With HSE06, we obtain for Ga₄P₃Bi [P4̄3m] a theoretical smallest direct gap of 0.657 eV. With B3LYP, we obtain for Na2CaSnSTe3 [Cm] a theoretical smallest direct gap of 2.326 eV. With TASK, we obtain for HfSi₃C₄ [P4̄m2] a theoretical smallest direct gap of 1.474 eV. With RS-DDH, we obtain for RuAsTe [P2₁/c] a theoretical smallest direct gap of 1.628 eV. Calculations on HfPtSi [F4̄3m] (at 7.5 GPa) with RS-DDH yield a theoretical smallest direct gap of 2.564 eV. Calculations on AgCN [P6mm] with optB88-vdW (remark: doubtful: it relaxed to a cell whose proportions differ from the given one's by over 8%) yield a theoretical smallest direct gap of 2.609 eV. Calculations on CdZn₂SSe₂ [I4̄m2] with DD-r2SCANH yield a theoretical smallest direct gap of 2.367 eV. With PBEsol, we obtain for AgAcPb₂Se₄ [I4/mmm] a theoretical smallest direct gap of 0.461 eV. With MN15, we obtain for MgHg3S2Te2 [Pm] (+0.8% biaxial strain in the (001) plane) (remark: doubtful: the run may have ended in a false, metastable or unconverged electronic or spin state) a theoretical smallest direct gap of 0.311 eV. With MGGAC, we obtain for ScO₂ [C2/m] (+3% uniaxial strain along [100], other dimensions held) a theoretical smallest direct gap of 4.266 eV. Calculations on MgBe2Se3 [Cc] (on the lattice of MgBe2S3) with RS-DDH yield a theoretical smallest direct gap of 3.730 eV. With LDA, we obtain for CsRbSrTe₂O₈ [R3m] a theoretical smallest direct gap of 2.678 eV. Calculations on ordered Sn₀.₇₅Ge₀.₂₅S₀.₅Se₁.₅ [P3m1] (+1.6% biaxial strain in the (0001) plane, other dimensions held) with HSE06+D3(BJ) yield a theoretical smallest direct gap of 1.197 eV, an energy relative to the unstrained cell of 5.770 meV/atom and a mean in-plane stress, positive in tension of 2.466 GPa. With PBE0+SOC, we obtain for Cd₂AlBiO₆ [R3] a theoretical smallest direct gap of 2.792 eV. With DD-RSH-CAM, we obtain for Cs2Zn2SnTe4 [C2/m] (on the lattice of Cs2Cd2SnTe4) a theoretical smallest direct gap of 1.883 eV. With PBEsol, we obtain for YScIn₂N₄ [I4̄m2] a theoretical smallest direct gap of 1.268 eV. With r2SCANh, we obtain for ordered PbSe₀.₅Te₀.₅ [R3̄m] a theoretical smallest direct gap of 1.114 eV. Experimentally, PbSe0.5Te0.5 (alloy, Fm-3m) has a band gap of 0.3 eV (300 K, optical gap). Calculations on KHg₂InSe₄ [I222] with ωB97X yield a theoretical smallest direct gap of 6.327 eV. Calculations on Ba3In2O6 [I4/mmm] with M08-SO yield a theoretical smallest direct gap of 5.066 eV. Calculations on PtSnSeS₂ [C2/m] (-0.75% biaxial strain in the (010) plane) with HSE06 yield a theoretical smallest direct gap of 2.006 eV. With HSE06, we obtain for ordered In₀.₅Al₀.₅P₀.₅As₀.₅ [Cm] a theoretical smallest direct gap of 1.860 eV. With HSE06, we obtain for CsCaCO₃F [P6̄m2] (on the lattice of CsPbCO3F) a theoretical smallest direct gap of 5.738 eV. With LC-ωPBE, we obtain for SnTe [P6₃/mmc] (remark: doubtful) a theoretical smallest direct gap of 4.860 eV. Measurements on SnTe (NaCl type, Fm-3m) find a band gap of 0.3 eV. Calculations on ordered Ba₂AuAs₀.₅P₀.₅ [P2/m] with HISS yield a theoretical smallest direct gap of 1.219 eV.